{"formula": "NiS2", "sg": "Fd-3m", "xc": "r2SCAN+rVV10, at 300 K with vibrations", "mean atomic volume at T = 300 K (r²SCAN, lattice vibrations included) [Å3/atom]": 17.06, "experiment": "NiS2 (Pa-3): volume 15.24 Å³/atom (135 K, diffraction)"}
{"formula": "La6Mg23Si", "sg": "Fm-3m", "xc": "r2SCAN, at 300 K with vibrations", "mean atomic volume at T = 300 K (r²SCAN, lattice vibrations included) [Å3/atom]": 26.71}
{"formula": "TmZr2", "sg": "P6/mmm", "xc": "r2SCAN, at 300 K with vibrations", "mean atomic volume at T = 300 K (r²SCAN, lattice vibrations included) [Å3/atom]": 25.03}
{"formula": "Ca3V2O8", "sg": "C2/c", "xc": "r2SCAN, at 300 K with vibrations", "mean atomic volume at T = 300 K (r²SCAN, lattice vibrations included) [Å3/atom]": 12.83}